Simulation summary

When Zr5Ge3 (P63/mcm) is calculated with HSEsol, the mean atomic volume is 19.2 A^3/atom.
We ran LAK on Cu (Fm-3m) and found that its mean atomic volume is 12.2 A^3/atom. When it is measured, the volume is 11.50 Å³/atom (diffraction).
We ran revPBE+D3 on NaYTe4O10 (P42/nbc) and found that its mean atomic volume is 16.9 A^3/atom. Experimentally, it has a volume of 16.82 Å³/atom (298 K, diffraction).
When CuH (P63mc) is calculated with vdW-DF2, the mean atomic volume is 9.1 A^3/atom. Experiment gives it a volume of 8.36 Å³/atom (diffraction).
When YNiSi3 (Cmmm) is calculated with r²SCAN+rVV10, the mean atomic volume is 16.1 A^3/atom. In experiments on YNiSi3 (Amm2), the volume is 16.59 Å³/atom (diffraction).
When Pd(IO3)2 (Pbca) is calculated with revTPSS, the mean atomic volume is 15.2 A^3/atom. Experiment gives it a volume of 14.76 Å³/atom (293 K, diffraction).
When Fe2MnGa (Fm-3m) is calculated with vdW-DF-cx, the mean atomic volume is 11.1 A^3/atom.
When B1 NaCl is calculated with r²SCAN0, the mean atomic volume is 21.9 A^3/atom. Experimentally, it has a volume of 22.19 Å³/atom (diffraction).
When CdCl2-type NiI2 is calculated with GGA-PBE, the mean atomic volume is 32.6 A^3/atom.
We ran r²SCAN+D4 on L21 Pd2ZrAl and found that its mean atomic volume is 16.4 A^3/atom.
We ran rev-vdW-DF2 on B27 FeB and found that its mean atomic volume is 7.9 A^3/atom. Experimentally, FeB (Pnma) has a volume of 8.23 Å³/atom (300 K, diffraction).
We ran revPBE+D3 on δ-HfN and found that its mean atomic volume is 11.4 A^3/atom. In experiments on it, the volume is 11.53 Å³/atom (diffraction).
When KF (Fm-3m) is calculated with BLYP, the mean atomic volume is 20.4 A^3/atom. In the lab, KF (Fm-3m) shows a volume of 19.11 Å³/atom (diffraction).
We ran HSE06+D3 on Mg3(BO3)2 (Pnnm) and found that its mean atomic volume is 9.0 A^3/atom. When it is measured, the volume is 9.29 Å³/atom (diffraction).
When CsCl-type ScAg is calculated with GGA-PBEsol, the mean atomic volume is 19.3 A^3/atom. In the lab, ScAg (Pm-3m) shows a volume of 19.86 Å³/atom (diffraction).
We ran HSE on Pd3P2S8 (P-3m1) and found that its mean atomic volume is 25.8 A^3/atom. As measured, it has a volume of 22.54 Å³/atom (diffraction).
When ZnSb2O6 (P42/mnm) is calculated with MS2, the mean atomic volume is 11.4 A^3/atom. As measured, it has a volume of 11.19 Å³/atom (diffraction).
We ran SCAN on rock-salt CaO and found that its mean atomic volume is 13.7 A^3/atom. As measured, it has a volume of 13.95 Å³/atom (298 K, diffraction).
We ran r²SCAN on Ag2PdO2 (Immm) and found that its mean atomic volume is 13.6 A^3/atom. Experimentally, it has a volume of 13.56 Å³/atom (diffraction).
We ran rev-vdW-DF2 on Co2SiO4 (Pnma) and found that its mean atomic volume is 10.3 A^3/atom. Experimentally, it has a volume of 10.57 Å³/atom (diffraction).
When pyrochlore Sn2Ta2O7 is calculated with HSE, the mean atomic volume is 13.6 A^3/atom. In experiments on it, the volume is 13.04 Å³/atom (diffraction).
We ran HSEsol on Ni3S2 (R32) and found that its mean atomic volume is 12.6 A^3/atom. Measurements on it find a volume of 13.50 Å³/atom (diffraction).
When W5Si3-type V5Si3 is calculated with MS2, the mean atomic volume is 12.8 A^3/atom. As measured, it has a volume of 13.21 Å³/atom (diffraction).
When B2 ZrRu (Pm-3m) is calculated with MS2, the mean atomic volume is 17.2 A^3/atom. Experimentally, it has a volume of 17.16 Å³/atom (diffraction).
We ran r²SCANh on TlCuSe2 (I-42d) and found that its mean atomic volume is 25.4 A^3/atom. In the lab, it shows a volume of 24.81 Å³/atom (diffraction).
We ran HSEsol on HgIn2S4 (Fd-3m) and found that its mean atomic volume is 22.6 A^3/atom. In the lab, it shows a volume of 22.57 Å³/atom (diffraction).
We ran HSEsol on PrB6 (Pm-3m) and found that its mean atomic volume is 9.9 A^3/atom. Measurements on it find a volume of 10.00 Å³/atom (diffraction).
We ran revPBE on Ca2Fe2O5 (Pnma) and found that its mean atomic volume is 12.9 A^3/atom. Experimentally, it has a volume of 12.46 Å³/atom (300 K, diffraction).
When B2 TiRu (Pm-3m) is calculated with BLYP, the mean atomic volume is 15.2 A^3/atom. In the lab, it shows a volume of 14.47 Å³/atom (diffraction).
When YbTe (Fm-3m) is calculated with optB88-vdW, the mean atomic volume is 30.9 A^3/atom. In experiments on YbTe (Fm-3m), the volume is 32.31 Å³/atom (diffraction).
We ran OFR2 on Co2VGa (Fm-3m) and found that its mean atomic volume is 11.5 A^3/atom. In the lab, it shows a volume of 12.08 Å³/atom (diffraction).
When antifluorite Rb2S is calculated with vdW-DF-cx, the mean atomic volume is 38.2 A^3/atom. When Rb2S (Fm-3m) is measured, the volume is 37.31 Å³/atom (diffraction).